First-principles data

When CdZnCl4 (space group C2/m) is calculated with BLYP+D3, the shear modulus (VRH average) is 18.18 GPa and the E_Hill is 47.41 GPa.
We ran MACE-MPA-0 (machine-learned potential) on V2MnCoAs2 (space group R3m) and found that its shear modulus (VRH average) is 50.14 GPa, its E_Hill is 137.4 GPa, its elastic stiffness constant C11 is 245.9 GPa, its elastic stiffness constant C12 is 150.2 GPa, its elastic stiffness constant C13 is 139.7 GPa and its elastic stiffness constant C33 is 236.1 GPa.
When TiSiO4 (space group Cmmm) is calculated with SevenNet-l3i5 (machine-learned potential), the shear modulus (VRH average) is 134.2 GPa, the E_Hill is 335.3 GPa, the Hill-averaged Poisson ratio is 0.249, the longitudinal wave velocity of the polycrystalline aggregate is 9.835 km s⁻¹, the polycrystalline transverse sound velocity is 5.688 km s⁻¹ and the θ_D from elastic constants is 892.8 K.
When CsLaCl4 (space group R-3m) (on the lattice of CsLuCl4) is calculated with GGA-PBEsol, the shear modulus (VRH average) is 12.26 GPa, the E_Hill is 33.31 GPa, the elastic stiffness constant C11 is 54.45 GPa, the elastic stiffness constant C12 is 36.46 GPa and the elastic stiffness constant C13 is 31.00 GPa.
When LaNbO4 (space group P2/c) is calculated with r²SCAN, the shear modulus (VRH average) is 57.00 GPa, the E_Hill is 151.0 GPa, the Hill-averaged Poisson ratio is 0.325, the longitudinal wave velocity of the polycrystalline aggregate is 6.083 km s⁻¹ and the polycrystalline transverse sound velocity is 3.099 km s⁻¹.
We ran PET-OMat-S (machine-learned potential) on Ti3TaSi3Ge (space group Pm) and found that its shear modulus (VRH average) is 77.29 GPa and its E_Hill is 198.1 GPa.
We ran GGA-PBEsol on Mg3ZnO4 (space group Pm-3m) and found that its shear modulus (VRH average) is 110.1 GPa, its E_Hill is 270.5 GPa, its elastic stiffness constant C11 is 283.8 GPa, its elastic stiffness constant C12 is 106.7 GPa and its elastic stiffness constant C44 is 127.4 GPa.
We ran PET-OMat-S (machine-learned potential) on Sc2InBN4 (space group P2/m) and found that its shear modulus (VRH average) is 47.49 GPa and its E_Hill is 122.5 GPa.
When SnSiC2 (space group P3m1) is calculated with SevenNet-l3i5 (machine-learned potential), the shear modulus (VRH average) is 94.40 GPa, the E_Hill is 240.9 GPa, the elastic stiffness constant C11 is 307.6 GPa, the elastic stiffness constant C12 is 129.7 GPa, the elastic stiffness constant C13 is 92.99 GPa and the elastic stiffness constant C33 is 365.8 GPa.
We ran GGA-PBEsol on Cu2O (space group Pn-3m) and found that its shear modulus (VRH average) is 5.67 GPa, its E_Hill is 16.75 GPa and its elastic stiffness constant C44 is 4.71 GPa. In the lab, it shows a shear modulus of 10.3 GPa (single crystal, ultrasonic), a Young's modulus of 30.12 GPa (cuprite, 293 K) and a C44 of 10.9 GPa (4 K, ultrasonic pulse echo).
We ran GGA-PBEsol on CsSr2AsCl2 (space group P-6m2) and found that its shear modulus (VRH average) is 13.10 GPa, its E_Hill is 33.67 GPa, its elastic stiffness constant C11 is 45.25 GPa, its elastic stiffness constant C12 is 21.67 GPa and its elastic stiffness constant C13 is 12.29 GPa.
We ran SevenNet-0 (machine-learned potential) on CaZn2O3 (space group P3m1) and found that its shear modulus (VRH average) is 18.69 GPa, its E_Hill is 52.74 GPa, its elastic stiffness constant C11 is 136.8 GPa, its elastic stiffness constant C12 is 81.78 GPa, its elastic stiffness constant C13 is 76.13 GPa and its elastic stiffness constant C33 is 141.9 GPa.
We ran SevenNet-0 (machine-learned potential) on PbSrNb2O6 (space group P4/mmm) and found that its shear modulus (VRH average) is 59.15 GPa, its E_Hill is 158.9 GPa, its elastic stiffness constant C11 is 308.9 GPa, its elastic stiffness constant C12 is 100.8 GPa, its elastic stiffness constant C13 is 98.25 GPa and its elastic stiffness constant C33 is 309.8 GPa.
When TaNbW2 (space group F-43m) is calculated with SevenNet-0 (machine-learned potential), the shear modulus (VRH average) is 40.83 GPa, the E_Hill is 116.7 GPa, the elastic stiffness constant C11 is 320.9 GPa, the elastic stiffness constant C12 is 251.9 GPa, the elastic stiffness constant C44 is 45.72 GPa and the Hill-averaged Poisson ratio is 0.429.
When BaCaH4 (space group Pmn21) is calculated with PET-OMat-S (machine-learned potential), the shear modulus (VRH average) is 19.82 GPa, the E_Hill is 49.28 GPa, the Hill-averaged Poisson ratio is 0.243, the longitudinal wave velocity of the polycrystalline aggregate is 4.231 km s⁻¹, the polycrystalline transverse sound velocity is 2.464 km s⁻¹ and the θ_D from elastic constants is 327.2 K.
When La2ScTiO6 (space group P4/mmm) is calculated with MACE-MPA-0 (machine-learned potential), the shear modulus (VRH average) is 86.69 GPa, the E_Hill is 224.2 GPa, the elastic stiffness constant C11 is 290.0 GPa, the elastic stiffness constant C12 is 139.2 GPa, the elastic stiffness constant C13 is 110.1 GPa and the elastic stiffness constant C33 is 326.5 GPa.